First-principles data

ilmenite-type NiMnO3 was studied in harmonic phonons (r²SCAN+U, with PBEsol+U's Born charges), where its r2SCAN+U frequency of the lowest zone-center optical mode (imaginary reported as negative) equals 196 cm⁻¹, its r2SCAN+U maximum zone-center phonon frequency without the nonanalytic correction equals 677 cm⁻¹, its lowest vibrational frequency among modes that double the unit cell (r2SCAN with Hubbard U, negative for an unstable mode) equals 131 cm⁻¹, its lowest phonon frequency ω_min in r2SCAN+U (negative if imaginary, otherwise set to 0) equals 0 cm⁻¹, its highest lattice vibrational frequency from r2SCAN with a Hubbard U correction equals 711 cm⁻¹ and its average vibrational frequency from r2SCAN with a Hubbard U correction equals 412 cm⁻¹.
Within harmonic phonons (r²SCAN+U, with PBE+U's Born charges), rutile nickel difluoride (space group P42/mnm) is found to have a r2SCAN+U frequency of the lowest zone-center optical mode (imaginary reported as negative) of 63 cm⁻¹, a r2SCAN+U maximum zone-center phonon frequency without the nonanalytic correction of 536 cm⁻¹, a lowest vibrational frequency among modes that double the unit cell (r2SCAN with Hubbard U, negative for an unstable mode) of 93 cm⁻¹, a lowest phonon frequency ω_min in r2SCAN+U (negative if imaginary, otherwise set to 0) of 0 cm⁻¹, a highest lattice vibrational frequency from r2SCAN with a Hubbard U correction of 553 cm⁻¹ and an average vibrational frequency from r2SCAN with a Hubbard U correction of 292 cm⁻¹.
BeMnF4 (space group I-42m) was studied in harmonic phonons (r²SCAN+U, with PBE+U+D3's Born charges), where its r2SCAN+U frequency of the lowest zone-center optical mode (imaginary reported as negative) equals 159 cm⁻¹, its r2SCAN+U maximum zone-center phonon frequency without the nonanalytic correction equals 804 cm⁻¹, its lowest vibrational frequency among modes that double the unit cell (r2SCAN with Hubbard U, negative for an unstable mode) equals 34 cm⁻¹, its lowest phonon frequency ω_min in r2SCAN+U (negative if imaginary, otherwise set to 0) equals 0 cm⁻¹, its highest lattice vibrational frequency from r2SCAN with a Hubbard U correction equals 923 cm⁻¹ and its average vibrational frequency from r2SCAN with a Hubbard U correction equals 358 cm⁻¹.
Li5VO2F4 (space group P-3m1) was studied in harmonic phonons (r²SCAN+U, with PBEsol+U's Born charges), where its r2SCAN+U frequency of the lowest zone-center optical mode (imaginary reported as negative) equals 82 cm⁻¹, its r2SCAN+U maximum zone-center phonon frequency without the nonanalytic correction equals 690 cm⁻¹, its lowest vibrational frequency among modes that double the unit cell (r2SCAN with Hubbard U, negative for an unstable mode) equals 42 cm⁻¹, its lowest phonon frequency ω_min in r2SCAN+U (negative if imaginary, otherwise set to 0) equals 0 cm⁻¹, its highest lattice vibrational frequency from r2SCAN with a Hubbard U correction equals 707 cm⁻¹ and its average vibrational frequency from r2SCAN with a Hubbard U correction equals 343 cm⁻¹.
Within r²SCAN+U, harmonic, quadruple perovskite CaCu3Mn4O12 (space group Im-3) is found to have a r2SCAN+U frequency of the lowest zone-center optical mode (imaginary reported as negative) of 146 cm⁻¹, a r2SCAN+U maximum zone-center phonon frequency without the nonanalytic correction of 680 cm⁻¹, a lowest vibrational frequency among modes that double the unit cell (r2SCAN with Hubbard U, negative for an unstable mode) of 132 cm⁻¹, a lowest phonon frequency ω_min in r2SCAN+U (negative if imaginary, otherwise set to 0) of 0 cm⁻¹, a highest lattice vibrational frequency from r2SCAN with a Hubbard U correction of 707 cm⁻¹ and an average vibrational frequency from r2SCAN with a Hubbard U correction of 384 cm⁻¹.
hematite (iron sesquioxide) was studied in harmonic phonons (r²SCAN+U, with PBEsol+U's Born charges), where its r2SCAN+U frequency of the lowest zone-center optical mode (imaginary reported as negative) equals 174 cm⁻¹, its r2SCAN+U maximum zone-center phonon frequency without the nonanalytic correction equals 661 cm⁻¹, its lowest vibrational frequency among modes that double the unit cell (r2SCAN with Hubbard U, negative for an unstable mode) equals 123 cm⁻¹, its lowest phonon frequency ω_min in r2SCAN+U (negative if imaginary, otherwise set to 0) equals 0 cm⁻¹, its highest lattice vibrational frequency from r2SCAN with a Hubbard U correction equals 668 cm⁻¹ and its average vibrational frequency from r2SCAN with a Hubbard U correction equals 363 cm⁻¹. Experimentally, Fe2O3 (R-3c) has a highest zone-centre phonon of 614 cm⁻¹ (corundum-type alpha, powder, Raman).
trirutile-type Li2MoF6 (space group P42/mnm) was studied in harmonic phonons (r²SCAN+U, with PBEsol+U's Born charges), where its r2SCAN+U frequency of the lowest zone-center optical mode (imaginary reported as negative) equals -872 cm⁻¹, its r2SCAN+U maximum zone-center phonon frequency without the nonanalytic correction equals 640 cm⁻¹, its lowest vibrational frequency among modes that double the unit cell (r2SCAN with Hubbard U, negative for an unstable mode) equals -867 cm⁻¹, its lowest phonon frequency ω_min in r2SCAN+U (negative if imaginary, otherwise set to 0) equals -872 cm⁻¹ and its highest lattice vibrational frequency from r2SCAN with a Hubbard U correction equals 652 cm⁻¹.
Within harmonic phonons (r²SCAN+U, with PBEsol+U's Born charges), Li3MnOF3 (space group P4/nmm) is found to have a r2SCAN+U frequency of the lowest zone-center optical mode (imaginary reported as negative) of 77 cm⁻¹, a r2SCAN+U maximum zone-center phonon frequency without the nonanalytic correction of 666 cm⁻¹, a lowest vibrational frequency among modes that double the unit cell (r2SCAN with Hubbard U, negative for an unstable mode) of 37 cm⁻¹, a lowest phonon frequency ω_min in r2SCAN+U (negative if imaginary, otherwise set to 0) of 0 cm⁻¹, a highest lattice vibrational frequency from r2SCAN with a Hubbard U correction of 701 cm⁻¹ and an average vibrational frequency from r2SCAN with a Hubbard U correction of 292 cm⁻¹.
Within harmonic phonons (r²SCAN+U, with PBEsol+U's Born charges), O3-NaVO2 is found to have a r2SCAN+U frequency of the lowest zone-center optical mode (imaginary reported as negative) of 192 cm⁻¹, a r2SCAN+U maximum zone-center phonon frequency without the nonanalytic correction of 570 cm⁻¹, a lowest vibrational frequency among modes that double the unit cell (r2SCAN with Hubbard U, negative for an unstable mode) of 94 cm⁻¹, a lowest phonon frequency ω_min in r2SCAN+U (negative if imaginary, otherwise set to 0) of 0 cm⁻¹, a highest lattice vibrational frequency from r2SCAN with a Hubbard U correction of 679 cm⁻¹ and an average vibrational frequency from r2SCAN with a Hubbard U correction of 345 cm⁻¹.
Within r²SCAN+U, harmonic, CaNiF6 (space group R-3) is found to have a r2SCAN+U frequency of the lowest zone-center optical mode (imaginary reported as negative) of 59 cm⁻¹, a r2SCAN+U maximum zone-center phonon frequency without the nonanalytic correction of 645 cm⁻¹, a lowest vibrational frequency among modes that double the unit cell (r2SCAN with Hubbard U, negative for an unstable mode) of 51 cm⁻¹, a lowest phonon frequency ω_min in r2SCAN+U (negative if imaginary, otherwise set to 0) of 0 cm⁻¹, a highest lattice vibrational frequency from r2SCAN with a Hubbard U correction of 709 cm⁻¹ and an average vibrational frequency from r2SCAN with a Hubbard U correction of 321 cm⁻¹.
Within harmonic phonons (r²SCAN+U, with PBEsol+U's Born charges), Li3CoF5 (space group P-1) is found to have a r2SCAN+U frequency of the lowest zone-center optical mode (imaginary reported as negative) of 84 cm⁻¹, a r2SCAN+U maximum zone-center phonon frequency without the nonanalytic correction of 596 cm⁻¹, a lowest vibrational frequency among modes that double the unit cell (r2SCAN with Hubbard U, negative for an unstable mode) of 48 cm⁻¹, a lowest phonon frequency ω_min in r2SCAN+U (negative if imaginary, otherwise set to 0) of 0 cm⁻¹, a highest lattice vibrational frequency from r2SCAN with a Hubbard U correction of 630 cm⁻¹ and an average vibrational frequency from r2SCAN with a Hubbard U correction of 298 cm⁻¹.
dilithium nickel tetrafluoride (Li2NiF4) (space group Imma) was studied in harmonic phonons (r²SCAN+U, with PBE+U's Born charges), where its r2SCAN+U frequency of the lowest zone-center optical mode (imaginary reported as negative) equals 133 cm⁻¹, its r2SCAN+U maximum zone-center phonon frequency without the nonanalytic correction equals 499 cm⁻¹, its lowest vibrational frequency among modes that double the unit cell (r2SCAN with Hubbard U, negative for an unstable mode) equals 70 cm⁻¹, its lowest phonon frequency ω_min in r2SCAN+U (negative if imaginary, otherwise set to 0) equals 0 cm⁻¹, its highest lattice vibrational frequency from r2SCAN with a Hubbard U correction equals 608 cm⁻¹ and its average vibrational frequency from r2SCAN with a Hubbard U correction equals 313 cm⁻¹.
Within harmonic phonons (r²SCAN+U, with PBE+U's Born charges), Ni3MnO4 (space group I4/mmm) is found to have a r2SCAN+U frequency of the lowest zone-center optical mode (imaginary reported as negative) of 170 cm⁻¹, a r2SCAN+U maximum zone-center phonon frequency without the nonanalytic correction of 494 cm⁻¹, a lowest vibrational frequency among modes that double the unit cell (r2SCAN with Hubbard U, negative for an unstable mode) of 122 cm⁻¹, a lowest phonon frequency ω_min in r2SCAN+U (negative if imaginary, otherwise set to 0) of 0 cm⁻¹, a highest lattice vibrational frequency from r2SCAN with a Hubbard U correction of 581 cm⁻¹ and an average vibrational frequency from r2SCAN with a Hubbard U correction of 308 cm⁻¹.
2H-barium nickel trioxide (at: M) was studied in r²SCAN+U, harmonic, where its r2SCAN+U frequency of the lowest zone-center optical mode (imaginary reported as negative) equals 33 cm⁻¹, its r2SCAN+U maximum zone-center phonon frequency without the nonanalytic correction equals 647 cm⁻¹, its lowest vibrational frequency among modes that double the unit cell (r2SCAN with Hubbard U, negative for an unstable mode) equals -18 cm⁻¹, its lowest phonon frequency ω_min in r2SCAN+U (negative if imaginary, otherwise set to 0) equals -18 cm⁻¹, its highest lattice vibrational frequency from r2SCAN with a Hubbard U correction equals 668 cm⁻¹ and its lowest phonon at M (negative if imaginary) by r2SCAN+U equals -18 cm⁻¹.
Li4MoO5 (space group P-1) was studied in r²SCAN+U, harmonic, where its r2SCAN+U frequency of the lowest zone-center optical mode (imaginary reported as negative) equals 79 cm⁻¹, its r2SCAN+U maximum zone-center phonon frequency without the nonanalytic correction equals 822 cm⁻¹, its lowest vibrational frequency among modes that double the unit cell (r2SCAN with Hubbard U, negative for an unstable mode) equals 50 cm⁻¹, its lowest phonon frequency ω_min in r2SCAN+U (negative if imaginary, otherwise set to 0) equals 0 cm⁻¹, its highest lattice vibrational frequency from r2SCAN with a Hubbard U correction equals 860 cm⁻¹ and its average vibrational frequency from r2SCAN with a Hubbard U correction equals 390 cm⁻¹.
BeNiF6 (space group R-3) was studied in r²SCAN+U, harmonic, where its r2SCAN+U frequency of the lowest zone-center optical mode (imaginary reported as negative) equals 169 cm⁻¹, its r2SCAN+U maximum zone-center phonon frequency without the nonanalytic correction equals 643 cm⁻¹, its lowest vibrational frequency among modes that double the unit cell (r2SCAN with Hubbard U, negative for an unstable mode) equals 124 cm⁻¹, its lowest phonon frequency ω_min in r2SCAN+U (negative if imaginary, otherwise set to 0) equals 0 cm⁻¹, its highest lattice vibrational frequency from r2SCAN with a Hubbard U correction equals 713 cm⁻¹ and its average vibrational frequency from r2SCAN with a Hubbard U correction equals 361 cm⁻¹.